- InCo (No. 221): DFT-PBEsol V/N 14.5 A^3/atom
- beta-tin(IV) nitride (No. 176): DFT-PBEsol V/N 16.6 A^3/atom
- theta-aluminum oxide, (100) surface, 5.8 Å film: DFT-PBE electron affinity χ 2.84 eV; vs measured: Al2O3 (amorphous): electron affinity = 3 eV
- orthorhombic ZnSb (Pbca): HSE06@PBE (remark: doubtful: the step to a band edge, which was taken from another method's bands, may not hold here) theoretical minimum direct band gap 0.804 eV
- LiCdC12 (No. 191): DFT (r2SCAN) near-Fermi-level density of states (DOS, window half-width ≈ 0.4 eV) 0.123 states/eV per atom
- zinc-blende gallium(III) phosphide, (110) surface, 17.3 Å film: rSCAN theoretical electronic band gap 1.33 eV; vs measured: bulk GaP (zincblende, F-43m): band gap = 2.25 eV (300 K)
- boron phosphide (BP) (No. 187), isolated sheet, 3 layers: HSE06@PBE theoretical electronic band gap 1.18 eV; vs measured: bulk BP (sphalerite): band gap = 2.1 eV (298 K, approximate)
- Pd (Fm-3m), (111) surface, 20.1 Å film: DFT-PBEsol work function Φ 5.41 eV; vs measured: work function = 5.55 eV ((111) face)
- LaB12Pb (No. 123), neutral B vacancy (V_B) (site 1 of 3), 28-atom cell, from the pure elements: DFT (LDA) (remark: doubtful: it includes the strain energy of another functional's geometry) energy of formation 3.36 eV
- NbCoPb (No. 216), (110) surface, 6.3 Å film: DFT (LDA) work function Φ 4.55 eV
- Ag2CdSn (No. 11): DFT-PBE V/N 21.0 A^3/atom
- Ni3Sn4 (C2/m), (001) surface, 15.3 Å film: PET-OMat-S (machine-learned potential) surface energy σ 0.85 J/m^2
- hexagonal lanthanum(III) chloride: DFT-PBEsol a-axis lattice constant 7.437 Å, cell parameter along the c axis 4.316 Å, density 3.941 g/cm³, mean NN distance 2.917 Å, mean Cl–neighbor distance (3 nearest neighbors) 2.923 Å; vs measured: a = 7.483, c = 4.375 Å, density = 3.842 g/cm³ (hexagonal, 293 K)
- Pt2SSe3 (No. 156): DFT (LDA) near-Fermi-level density of states (DOS, window half-width ≈ 0.4 eV) 0.243 states/eV per atom
- dinickel boride (Ni2B) (No. 140), P at the B position (P_B), 1 in 8: DFT-PBEsol near-Fermi-level density of states (DOS, window half-width ≈ 0.4 eV) 0.565 states/eV per atom
- zinc silicon nitride (ZnSiN2) (No. 156): DFT-PBE bulk modulus B 167 GPa
- Li2In5Ag (No. 139): DFT (r2SCAN) near-Fermi-level density of states (DOS, window half-width ≈ 0.4 eV) 0.329 states/eV per atom, formation energy referenced to the Pm-3m phases of LiAg3 and LiIn3 -1.279 meV per atom
- TaWMo (P3m1): DFT-PBEsol near-Fermi-level density of states (DOS, window half-width ≈ 0.4 eV) 0.496 states/eV per atom
- CuPt-ordered In2PAs, (11-20) surface, 8.4 Å film: revPBE electron affinity χ 3.76 eV
- Cu2InGaSe4 (No. 121): r2SCAN+rVV10 Debye temperature from elastic wave velocities 255.2 K
- Ni3IrSi4 (No. 6), As at the Si position (As_Si) (site 4 of 4), 1 in 16: DFT-PBEsol near-Fermi-level density of states (DOS, window half-width ≈ 0.4 eV) 0.302 states/eV per atom
- Al4TeSe2S (No. 156), I at the Se position (I_Se) (site 1 of 2), 1 in 8: DFT (LDA) (remark: doubtful: the moment doesn't fit the electron count, so bands are partly filled on this k-mesh) net μ_spin per cell 0.778 μ_B, highest spin moment of any atom 0.155 μ_B
- boron nitride (BN) (No. 36), Si at the N position (Si_N), under +1.6% of biaxial strain in the (11-20) plane, 1 in 16: DFT-PBE net μ_spin per cell 1 μ_B, highest spin moment of any atom 0.354 μ_B
- In2GaP2As (No. 156), (11-20) surface, 6.2 Å film: DFT-PBEsol electron affinity χ 4.71 eV